DFT results

MgZnO2 (Cm), Cm order with 44% unlike pairs by MACE-MPA-0 (machine-learned potential) -> V/N 12 Å3/atom
MgCdSn2O4 (P3m1, no. 156) by DFT-PBEsol -> V/N 16 Å3/atom
Ta3Ni4 (R-3, no. 148) by EAM (force field) -> V/N 13 Å3/atom
Si2CSn (Pmm2, no. 25), at 10 GPa by PET-OMat-S (machine-learned potential) -> V/N 16 Å3/atom
Sc2InGaSe6 (R3), -2% biaxial strain in the (0001) plane by DFT-PBEsol -> V/N 23 Å3/atom
zinc-blende GaN (F-43m), +1.2% biaxial strain in the (001) plane by DFT-PBEsol -> V/N 11 Å3/atom [experiment: unstrained GaN (P63mc): volume = 11.52 Å³/atom (diffraction)]
beta-zirconium nitride chloride by PET-OMat-S+D3(BJ) (machine-learned potential) -> V/N 17 Å3/atom [experiment: volume = 17.29 Å³/atom (diffraction)]
SnSSe (P-3m1) by PET-MAD-S 1.6+D3(BJ) (machine-learned potential) -> V/N 24 Å3/atom